Within PBEsol, La3IrNi2Pb3 [P-62m] (-0.75% biaxial strain in the (0001) plane) is found to have a volume per atom of 22.6 Å3/atom.
SiGeO4 [P21/c] was studied in PBEsol, where its volume per atom equals 8.6 Å3/atom.
monoclinic Sn3Bi2Se3Te3 [#12] was studied in MACE-MPA-0 (machine-learned potential), where its volume per atom equals 31.7 Å3/atom.
Within r2SCAN, monoclinic Ir-Mn-Ag compound IrMn3Ag2 [#6] (-1% biaxial strain in the (001) plane) is found to have a volume per atom of 15.5 Å3/atom.
rhombohedral In2SSe2 [#160] was studied in r²SCAN+D3(BJ), where its volume per atom equals 24.4 Å3/atom.
hexagonal K-In compound K2In [#191] was studied in rMS-RPBEl, where its volume per atom equals 44.7 Å3/atom.
Within vdW-DF-C09, hexagonal Lu-Ir-Al compound LuIrAl [#189] (-3.6% biaxial strain in the (0001) plane) is found to have a volume per atom of 17.7 Å3/atom.
orthorhombic SrRuO3 (strontium ruthenium oxide) [#74] (+2% biaxial strain in the (010) plane) was studied in PBEsol, where its volume per atom equals 12.3 Å3/atom. In experiments on unstrained SrRuO3 (Pnma), the volume is 12.08 Å³/atom (diffraction).
scheelite-type SmAsO4 was studied in r2SCAN, where its volume per atom equals 12.4 Å3/atom.
trigonal Ru2IrO6 (ruthenium iridium oxide) [#164] (+1.6% biaxial strain in the (0001) plane) was studied in PBEsol, where its volume per atom equals 9.5 Å3/atom.
Within r²SCAN+D3(BJ), rhombohedral GeTiSe3 [#148] (at 4.5 GPa) is found to have a volume per atom of 20.7 Å3/atom.
monoclinic Ag2P2Se7 [#12] was studied in MACE-MPA-0 (machine-learned potential), where its volume per atom equals 26.9 Å3/atom.
Within r2SCAN, orthorhombic Hf3Ta3Si4 (hafnium tantalum silicide) [#38] (+2% uniaxial strain along [100]) is found to have a volume per atom of 16.8 Å3/atom.
Within r2SCAN, cubic La-Ni-Ag compound LaNi4Ag [#216] is found to have a volume per atom of 14.7 Å3/atom.
Within PBEsol, LiNbRuSi [F-43m] is found to have a volume per atom of 13.4 Å3/atom.
tetragonal NaIn3Sb2Te2 [#115] was studied in PET-MAD-S 1.6 (machine-learned potential), where its volume per atom equals 36.7 Å3/atom.